First-principles data

[r2SCAN meta-GGA] AgCuZnSnSe4 (I-4): formation energy per atom = -0.45 eV atom⁻¹
[r²SCAN+U] BaMnF₆ (R-3m), (11-20) surface: valence band maximum below the vacuum level = 9.11 eV
[BEEF-vdW] NaSnS₂ (R-3m), compare: mixture: formation energy calculated with the BEEF-vdW functional = -0.726 eV atom⁻¹, BEEF-vdW ensemble spread in E_form = 0.107 eV atom⁻¹, spread in the energy relative to the mixture of competing phases = 12 meV atom⁻¹, proportion of ensemble members predicting it to be more stable than the competing-phase mixture = 0.00 %
[r²SCAN+U+rVV10] NbVCl6 (P-31m): B0 = 16 GPa
[HSE06 hybrid DFT] BABF (P6₃/m): calculated direct band gap = 8.52 eV [expt.: BaAl(BO3)F2 (P-62c): optical gap = 7.52 eV (UV absorption edge)]
[HSE06+TS (on r²SCAN+rVV10's structures)] tin sesquioxide (R-3), scheme: MBD-FI, parts: layers: exfoliation energy from HSE06 with the Tkatchenko–Scheffler correction = 18.1 meV/Å²
[HSE06 hybrid DFT] Bi₃SbS₆ (P2₁/m): calculated direct band gap = 2.12 eV, mass density = 6.01 g cm⁻³, ΔE vs. competing phases = 3 meV atom⁻¹
[r2SCAN meta-GGA] DyAgSn (P63mc): volume per atom = 23.6 Å³/atom